Simulation summary

GGA-PBEsol gives rhombohedral PtPd2CoTe6 [R-3, #148] (under 1.5 GPa) a volume per atom of 21.9 Å³ per atom.

GGA-PBEsol predicts that TiNi2Al [P4/mmm] has a ΔEf of -0.53 eV per atom.

HSE06 gives rhombohedral SnInNi3S2 [R-3m, #166] ((0001) biaxial strain, ε = +0.75%) a volume per atom of 16.2 Å³ per atom.

r2SCAN+D3(BJ) predicts that monoclinic C8H4Cl2N2 [C2/c, #15] has a longest center-to-vertex distance in the C coordination polyhedron of 1.427 angstrom.

DD-r2SCANH gives orthorhombic SbNO [I212121, #24] a calculated Eg^dir of 4.050 eV.

LDA+SOC predicts that hexagonal CoTi3Hf3SeS [P-6, #174] has a calculated Eg of 0.00 eV.

r2SCAN+rVV10 gives C26H18Se2 [P-1] (at 2 GPa) (remark: doubtful) a CBM effective mass of 6.53 m_0.

r²SCAN gives triclinic C8H6N2O2Te4 [P-1, #2] ((010) biaxial strain, ε = -1%) a density of states N(E) averaged over approximately EF ± 0.4 eV of 0.086 states/eV per atom.

GGA-PBEsol predicts that hexagonal SnAgZr [P-62m, #189] (same cell size and shape as ZrAgAl) has a bulk modulus B0 of 188 GPa.

PBEsol+D3(BJ) predicts that trigonal Zn2CdSnO4 [P3m1, #156] (remark: doubtful: it includes the strain energy of another functional's geometry) has a ΔEf of -1.16 eV per atom.

PET-OMat-S (machine-learned potential) gives tetragonal MnLaSb2 [P4/nmm, #129] (remark: without LO-TO splitting) a maximum zone-center phonon frequency (no LO-TO splitting) of 182 cm⁻¹.

GGA-PBEsol gives tetragonal Zn8La2SrBa5 [I4/mmm, #139] (remark: without LO-TO splitting) a maximum zone-center phonon frequency (no LO-TO splitting) of 124 cm⁻¹.

r²SCAN gives orthorhombic CoTi5 [Cmmm, #65] a ΔEf of -0.08 eV per atom.

GGA-PBEsol predicts that orthorhombic NiGe [Pnma] (-1.5% uniaxial strain along [001]) has a density of states N(E) averaged over approximately EF ± 0.2 eV of 0.266 states/eV per atom, an energy relative to the unstrained structure of 1.336 meV per atom and a tension-positive uniaxial stress of -1.996 GPa.

Experiment gives unstrained TaLaN2O (alloy, Imma) a band gap of 2.0 eV (optical measurement). HSE03 predicts that orthorhombic TaLaN2O [Fmmm, #69] (+1.5% [100] uniaxial strain) has a calculated Eg^dir of 1.426 eV.

PBEsol+D3(BJ) predicts that PbHgZnTe3 [I4mm] (at 4 GPa) has a density of states N(E) averaged over approximately EF ± 0.2 eV of 0.452 states/eV per atom.

CHGNet 0.3.0 (machine-learned potential) predicts that pyrochlore lutetium stannate (under 4 GPa) has a volume per atom of 12.4 Å³ per atom.

GGA-PBEsol gives orthorhombic Sn2Al2AgLiSe8 [Imm2, #44] (+1.5% [001] uniaxial strain) a photon energy at which the absorption coefficient reaches 10 μm⁻¹ of 2.131 eV, an optical reflectivity at a wavelength of 589 nm of 29.42 %, a real part of the complex refractive index at 589 nm of 3.300, an optical constant k at λ = 589 nm of 0.459, a real part of the complex refractive index at 193 nm of 1.601 and an optical constant k at λ = 193 nm of 2.121.

LDA gives rhombohedral Sb3AsSe3 [R-3m, #166] a calculated Eg of 0.00 eV.

Experimentally, GaMn3 (tetragonal DO22, I4/mmm) has a band gap of 0 eV (a metal, no gap). HSE06 gives hexagonal GaMn3 [P63/mmc, #194] a calculated Eg of 0.00 eV.

GGA-PBEsol gives trigonal Cu2ScLaO4 [P-3m1, #164] a volume per atom of 15.3 Å³ per atom.

RS-DDH gives monoclinic VAg2PO6 [C2/m, #12] (+2% biaxial (100) strain at constant perpendicular cell length) a calculated Eg^dir of 3.898 eV.

GGA-PBEsol gives tetragonal Al2ScYN4 [I-4m2, #119] a calculated Eg^dir of 0.943 eV.

GGA-PBEsol predicts that orthorhombic Rh3Co2Ru3 [Pmm2, #25] (under 2.5 GPa) has a volume per atom of 12.6 Å³ per atom.

BLYP predicts that tetragonal WFe5Si4 [P4/mmm, #123] has a density of states N(E) averaged over approximately EF ± 0.2 eV of 0.329 states/eV per atom.

HSE06+D3 predicts that monoclinic LiSbO2 [P21/m, #11] has a calculated Eg of 4.13 eV.

HSE06 predicts that cubic V7Ge [Pm-3, #200] (remark: without LO-TO splitting) has a maximum zone-center phonon frequency (no LO-TO splitting) of 338 cm⁻¹.

GGA-PBEsol predicts that tetragonal UNa4O5 [I4/m, #87] (+1.5% [001] uniaxial strain) has a frequency of the lowest Γ-point optical mode (negative values denote imaginary frequencies) of 113.0 cm⁻¹, a mean clamped-ion dielectric constant of 3.521, a direction-averaged n(0) of 1.877 and a signed birefringence (nε − nω) of 0.108.

HSE06 predicts that monoclinic CdMgGe2As4 [C2, #5] (C2-ordered) has a ΔE relative to the I-4 configuration of 1.101 meV per atom.

PBEsol+DMFT predicts that monoclinic Pd3Se4 [C2/m, #12] (-1.5% [100] uniaxial strain) has a largest paramagnetic-state d-shell local moment at long times of 0.056 μB, a max. instantaneous d moment of 0.931 μB and a quasiparticle mass renormalization of 1.059.

LDA gives Pb2ZnWO6 [Fm-3m] a calculated Eg^dir of 2.697 eV.

PET-MAD-S 1.6 (machine-learned potential) predicts that orthorhombic La4PTe3 [Cmmm, #65] (remark: without LO-TO splitting) has a maximum zone-center phonon frequency (no LO-TO splitting) of 236 cm⁻¹.